First-principles data

MACE-MPA-0 (machine-learned potential) gives orthorhombic KCu2VSe4 [Ama2, no. 40] (biaxial ε∥ = -3%, (100) plane) a cell volume per atom of 25.1 Å3/atom. Measurements on unstrained KCu2VSe4 (Ama2) find a volume of 24.37 Å³/atom (293 K, diffraction).
rev-vdW-DF2 gives orthorhombic ScB3N4 [Pmm2, no. 25] a cell volume per atom of 10.6 Å3/atom.
DFT-r2SCAN gives hexagonal TaMoCo6 [P-6m2, no. 187] a cell volume per atom of 11.4 Å3/atom.
MACE-MPA-0+D3(BJ) (machine-learned potential) gives tetragonal AlSi2NbO8 [I-4m2, no. 119] a cell volume per atom of 9.9 Å3/atom.
DFT-r2SCAN predicts that PtCdS2 [P4/mmm] has a cell volume per atom of 17.9 Å3/atom.
PET-OMAD-S (machine-learned potential) gives rhombohedral GeSi6C7 [R3m, no. 160] a cell volume per atom of 10.6 Å3/atom.
RPBE predicts that trigonal Ga2NSb [P3m1, no. 156] has a cell volume per atom of 20.6 Å3/atom.
MACE-MPA-0 (machine-learned potential) predicts that C15 CaIr2 [Fd-3m] has a cell volume per atom of 18.2 Å3/atom.
PET-MAD-S 1.6 (machine-learned potential) gives CaZnO2 [P3m1] a cell volume per atom of 14.5 Å3/atom.
MACE-MPA-0 (machine-learned potential) gives tetragonal LiAgClBr [P4/mmm, no. 123] (biaxial ε∥ = -2.4%, (100) plane) a cell volume per atom of 21.7 Å3/atom.
DFT-PBEsol predicts that Mn5Fe5B4Si2 [Cm] (-1% biaxial strain in the (001) plane) has a cell volume per atom of 9.4 Å3/atom.
DFT-PBE gives NbWMo2Ge8 [Pmmm] (+1% uniaxial strain along [100]) a cell volume per atom of 15.9 Å3/atom.